HSE06 run on PbZnTe₂ (space group P6₃mc) finished: calculated Eg = 0.66 eV
PBE run on RuCoNiCu (space group I-4m2), (100) surface, 3.6 Å film finished: electron affinity (EA) = 4.74 eV
PBE+D3(BJ) run on SiS₂ (space group P4₂/nmc), 2D sheet, number of layers: 1 finished: calculated Eg = 1.71 eV
PBEsol run on Cd₈Zn₄Se₃S₅Te₄ (space group P1) finished: crystallographic density Dx = 5.413 g/cc, average nearest-neighbor distance = 2.497 Å, unit-cell edge length a = 8.037 Å, b = 8.431 Å, c = 10.91 Å, average bond length from Se to its 4 closest atoms = 2.568 Å
SevenNet-0 (machine-learned potential) run on In4Ga2P3As3 (space group Cm), neutral P vacancy (site 3 of 3), 36-atom cell, from the pure elements finished: energy of formation = 1.85 eV
PBE run on InGaAl₂N₄(112̄0) slab (space group P3m1), 8.1 Å thick film finished: ionization potential (IP) = 5.40 eV
PBEsol run on half-Heusler DyNiSb(110) slab, 4.4 Å thick film finished: workfunction = 3.19 eV
revPBE run on Sr₃ZrTiRuO₉ (space group P3m1), lanthanum substituting for strontium (site 2 of 3), x_La = 11.1% finished: electronic density of states near the Fermi level (within about 0.4 eV) = 0.209 states/eV per atom, spin polarisation in the vicinity of the Fermi level = -68.63 %, net μ_spin per cell = 4.975 Bohr magnetons, maximum spin magnetic moment on a single atom = 1.162 Bohr magnetons
rev-vdW-DF2 run on HfNbC₂ (space group R3̄m) finished: electronic density of states near the Fermi level (within about 0.2 eV) = 0.324 states/eV per atom, mean carrier speed at the Fermi energy = 6.270 10⁵ m/s
PBE run on GeSiO₄(100) slab (space group P4̄2₁m), 4.4 Å thick film finished: calculated Eg = 3.72 eV
PBEsol run on InAlNSb (space group P3m1), neutral missing nitrogen atom, 36-atom simulation cell finished: greatest distance moved by any host atom = 0.892 Å
AM05 run on Ge₃N₄ (space group I4̄3d), selenium substituting for nitrogen, substituted fraction x = 1/16 finished: calculated largest energy gap near the Fermi level = 0.512 eV, calculated energy gap between occupied and unoccupied states = 0.000 eV
rev-vdW-DF2 run on Ta₂C, (101̄0)-oriented film, ≈11 Å thick, Ta → Nb substitution at the outermost Ta sites finished: workfunction = 3.43 eV
PBE run on NaPd₂O₃ (space group R3̄m) finished: mean atomic volume = 15.3 Å^3/atom
PBEsol run on CrTaN₂ (space group Cm) (remark: not the ground state) finished: formation energy from the elements = -0.60 eV per atom
HSE06 run on wurtzite MgO, neutral oxygen self-interstitial, 36-atom simulation cell finished: calculated largest energy gap near the Fermi level = 4.967 eV, calculated energy gap between occupied and unoccupied states = 4.967 eV [experimental value: undoped MgO (Fm-3m): band gap 7.8 eV]
PBEsol+D3(BJ) run on MgZnO2 (space group P4/mmm) finished: mean atomic volume = 9.4 Å^3/atom
PBE run on HgBa2CuO4 (space group P4/mmm) finished: electronic density of states near the Fermi level (within about 0.4 eV) = 0.095 states/eV per atom
PET-OMAD-S (machine-learned potential) run on beta-Sn(101) slab (space group I4₁/amd), 11.3 Å thick film finished: surface energy γ = 0.43 J m-2 [experimental value: Sn (I41/amd): mean surface energy 0.68 J/m² (polycrystal)]
optB86b-vdW run on MoGe₂ (space group Pnma) finished: electronic density of states near the Fermi level (within about 0.4 eV) = 0.144 states/eV per atom
r2SCAN+rVV10 run on GeBi₂Te₄ (space group R3̄m), 2D sheet, number of layers: 1 finished: ionization potential (IP) = 5.36 eV
PBE+D3(BJ) run on α-PbO2-type GeO₂, neutral oxygen self-interstitial, 24-atom simulation cell finished: calculated largest energy gap near the Fermi level = 1.549 eV, calculated energy gap between occupied and unoccupied states = 1.549 eV [experimental value: undoped GeO2 (rutile, P42/mnm): band gap 4.6 eV (single crystal, spectroscopic ellipsometry)]
PBE run on zincblende BP(110) slab, 6.4 Å thick film finished: average nearest-neighbor distance = 1.916 Å, vertical distance between the film's topmost and bottommost nuclei = 5.098 Å, shortest nearest-neighbor distance = 1.893 Å
PBEsol run on CdHgTe₂(100) slab (space group Pmn2₁), 9.2 Å thick film finished: surface energy γ = 0.18 J m-2